[DFT (r2SCAN)] (001) CoZrPa surface in No. 127, no spin: surface energy = 1.84 J/m2
[DFT (r2SCAN)] Zr2Ta2C3 in C2/m, interstitial Cl: binding energy of one added Cl atom = -1.59 eV, volume that one added Cl atom takes up = 12.7 Å³, change of the cell's net moment with one Cl atom added = 0.00 μB
[hybrid DFT (HSE06)] Mn2BiO6 in No. 162: computed band gap = 0.87 eV
[hybrid DFT (HSE06)] GaTe in No. 166: computed least direct gap = 1.25 eV [expt.: GaTe (P63/mmc): smallest direct gap 1.45 eV (film, optical transmission)]
[DFT (r2SCAN)] (102) GaCd2CuTe4 surface in No. 121: surface energy = 0.31 J/m2
[r2SCAN+rVV10] (110) cubic antiperovskite SnBa3O surface: surface energy = 0.65 J/m2
[DFT (r2SCAN)] GaEuSi in No. 187: bulk modulus = 65 GPa
[DFT (r2SCAN)] (211) MgSc3C surface in No. 221: surface energy = 1.62 J/m2
[DFT (r2SCAN)] ZrHf3N4 in No. 166: magnetic moment = 0.00 μB/atom
[DFT (r2SCAN)] WHo2O6 in No. 13: density = 9.20 g/cm³, energy above competing phases = -56 meV/atom
[r2SCAN+rVV10, against HSE06's band edges] In2TeSe4 in I4/m, As on Te's site: defect's donor level, below the conduction-band bottom = 1.42 eV, defect's acceptor level, above the valence-band top = 1.43 eV, defect's deepest level, from the nearer band edge = 0.63 eV
[DFT (r2SCAN)] CaZnSnS4 in Fdd2: formation energy = -1.14 eV/atom
[DFT (r2SCAN)] (10-1) NbMnLaCaO6 surface in No. 7: surface energy = 1.20 J/m2
[r2SCAN+rVV10] ZnAlPSe in R3m: density = 3.94 g/cm³, energy above competing phases = 8 meV/atom, cohesive energy = 3.69 eV/atom
[r2SCAN+rVV10] Mn2BaO4 in No. 11: magnetic moment = 0.00 μB/atom
[DFT (r2SCAN)] (111) D022 TlPd3 surface: work function = 4.52 eV
[DFT (r2SCAN)] YAlGe in Cmcm: shear modulus = 62 GPa, Young's modulus = 150 GPa
[DFT (r2SCAN)] (111) GaNb6Ta surface in No. 200: work function = 3.68 eV
[hybrid DFT (HSE06)] Ca2Rb2Si3O9 in No. 7: computed least direct gap = 5.88 eV
[DFT (r2SCAN)] TiK2Si3O9 in No. 176: computed band gap = 3.84 eV
[DFT (r2SCAN)] GaNiSi in No. 216: volume = 13.8 Å³/atom
[hybrid DFT (HSE06)] IrLa3O7 in No. 63: computed band gap = 1.38 eV
[DFT (r2SCAN)] Cu4Hf3 in No. 139: mean energy of a set of vacancies = 1.60 eV
[RPBE] (112) tetragonal Fe2B surface in No. 140: surface energy = 2.36 J/m2
[r2SCAN+rVV10] (11-20) MoTe surface in No. 176: surface energy = 0.19 J/m2
[DFT (r2SCAN)] Pd6Au3Te in P21/m: bulk modulus = 153 GPa
[DFT (r2SCAN)] Mn2Pt5Ga in Pbam, (010) surface: work function = 4.90 eV
[DFT (r2SCAN)] (100) InCa3O surface in No. 221 (remark: on the Ca2O side of (100), N next to Ca, H to O): energy of NH3's fragments side by side in r2SCAN = -0.13 eV
[hybrid DFT (HSE06)] TaInBa2O6 in No. 225: computed least direct gap = 5.97 eV, density = 7.77 g/cm³, energy above competing phases = -65 meV/atom
[DFT (r2SCAN)] (01-15) Zr4CN3 surface in No. 166: work function = 2.97 eV
[DFT (r2SCAN)] CdZr2N in No. 63: computed band gap = 0.00 eV
[the study of a defect (r2SCAN+rVV10, against HSE06's band edges)] Zn2TeSe in No. 160, Li at the Zn position: defect's formation energy in mid-gap, under the growth that favours it = -0.17 eV